Computed values

| formula | symmetry | system | method | result | experiment |
|---|---|---|---|---|---|
| MnFeO2 | C2/m | - | r²SCAN+U+rVV10 | ρ_calc 5.66 g cm⁻³; energy above the lowest-energy combination of other phases 18 meV per atom | - |
| half-Heusler LuPtSb | F-43m | - | r²SCAN | ρ_calc 11.93 g cm⁻³; energy above the lowest-energy combination of other phases -215 meV per atom; crystal binding energy relative to isolated atoms 5.50 eV atom⁻¹ | - |
| U3N2Te2 | I4/mmm | - | GGA-PBE | ρ_calc 11.08 g cm⁻³; energy above the lowest-energy combination of other phases 45 meV per atom; crystal binding energy relative to isolated atoms 5.94 eV atom⁻¹; Fermi-level density of states 1.87 per eV per atom | - |
| AlBN2 | Pna21 | - | HSE | net magnetization 0.00 Bohr magnetons per atom | - |
| KBe4SbO7 | P63mc | compare: mixture | RPBE against the same mixture | RPBE formation energy with respect to the mixture of competing phases 11 meV per atom | - |
| CaMgP2Se6 | Pc | - | a learned potential, at 300 K with vibrations, on a structure that the potential relaxed and DFT didn't | volume at room temperature from a machine-learned potential including vibrational effects 23.69 A^3/atom | - |
| Mn8Al9Si7 | P4mm | - | r²SCAN | heat of formation -0.30 eV atom⁻¹ | - |
| Ni3Ga | Pm-3m | - | LDA | volume 10.6 A^3/atom | - |
| PbS2O6 | R-3 | - | r²SCAN+rVV10 | net magnetization 0.00 Bohr magnetons per atom | - |
| LaRuNH2 | P4/mmm | - | r²SCAN | calculated energy band gap 0.00 eV | - |
| hydrogen phosphide (PH3) | P213 | - | HSE | calculated energy band gap 5.47 eV | - |
| lithium hexafluoroaurate (LiAuF6) | P-31c | - | r²SCAN | volume 12.0 A^3/atom | - |
| LiMn2Sb2 | P-3m1 | - | r²SCAN | net magnetization 0.00 Bohr magnetons per atom | - |
| NaCuC2O4 | P-1 | - | HSE | net magnetization 0.00 Bohr magnetons per atom | - |
| cubic nickel diphosphide | Pa-3 | - | HSE | calculated energy band gap 0.00 eV | NiP2 (monoclinic, C2/c): band gap 0.5 eV (polycrystal, thermal gap, extrapolated to 0 K, resistivity versus temperature) |
| La2O2F | P4/nmm | - | r²SCAN+rVV10 | heat of formation -3.75 eV atom⁻¹ | - |
| CsPd2AuSe4 | Cmmm | - | r²SCAN+rVV10 | volume 30.1 A^3/atom | - |
| Cr2MnB3 | Cmcm | - | GGA-PBE | ρ_calc 6.36 g cm⁻³; energy above the lowest-energy combination of other phases 8 meV per atom; crystal binding energy relative to isolated atoms 5.66 eV atom⁻¹; Fermi-level density of states 0.61 per eV per atom | - |
| BaAgP | P-6m2 | - | r²SCAN | volume 26.2 A^3/atom | BaAgP (P63/mmc): volume 25.76 Å³/atom (diffraction) |
| CsK2Cu3P2 | R-3m | - | HSE | calculated energy band gap 1.99 eV | - |
| manganese(II) orthovanadate (Mn3V2O8) | C2/m | - | r²SCAN+U | site magnetic moment (max.) 4.13 μ_B; saturation magnetization 1.24 T; energy change from FM to the most stable non-FM ordering 8 meV per magnetic atom | Mn3V2O8 (Cmce): ordered moment 3.9 μB (for Mn, 3.04 K, neutron powder diffraction) |
| Tl2PS3 | P-1 | no spin | r²SCAN+rVV10 | K_0 21 GPa | - |
| CuF4 | Fdd2 | - | r²SCAN+rVV10 | site magnetic moment (max.) 0.55 μ_B; saturation magnetization 0.00 T; energy change from FM to the most stable non-FM ordering -4 meV per magnetic atom | - |
| Hf2TaN3 | P63/mmc | - | r²SCAN | shear modulus μ 178 GPa; modulus of elasticity 446 GPa | - |